Calculated properties

Crystal, Space group, measured, Method, Volume [Å³ per atom]
Ag2CdSn, P21/m, -, PBE, 21.0
YScNb2O8, P2, -, SevenNet-0 (machine-learned potential), 12.7
Cs3Bi, Fm-3m, -, LAK, 53.8
HfZrTiGeO8, I-4, -, PBEsol, 10.4
NaLi5CdBr8, Immm, -, SevenNet-l3i5+D3(BJ) (machine-learned potential), 22.5
MgZnO2, R3m, -, rigid-ion Morse (force field), 11.9
GaAl2SbAs2, F222, -, PBE, 25.8
CdSnMoO6, P312, -, PBE, 13.3
PdS2, Pbca, volume 18.99 Å³/atom (diffraction), LDA, 17.5
HfTi2N3, Immm, -, PET-MAD-S 1.6 (machine-learned potential), 10.3
CsNaPdI2Br4, I-4m2, -, LDA, 30.6
GaAl2AsSb2, P3m1, -, PBE, 27.9
pseudobrookite-type Ti3O5, -, volume 10.77 Å³/atom (diffraction), PBEsol, 11.4
SnGeN2, Ima2, -, PBE, 14.4
Zn4SSe2Te, P3m1, -, Stillinger-Weber (force field), 23.7
inverse perovskite Ba3PbO, -, volume 32.54 Å³/atom (diffraction), MACE-MPA-0 (machine-learned potential), 33.9
O1-NiO2, P-3m1, -, PET-OMat-S+D3(BJ) (machine-learned potential), 10.0
Ru2Rh, Cmcm, -, PBEsol, 13.4
MgCd2Hg3S6, Cm, -, PBEsol, 24.6
Li6AsPO8, Pm, -, PBEsol, 10.1
HfTaSe4, P2/m, -, PBE+D3(BJ), 22.4
LaLuO3, P21/m, -, MACE-MPA-0 (machine-learned potential), 14.6
Ga2PSb, Pmc21, -, PBE, 25.1
Si3GeSn2, Imm2, -, r2SCAN, 25.0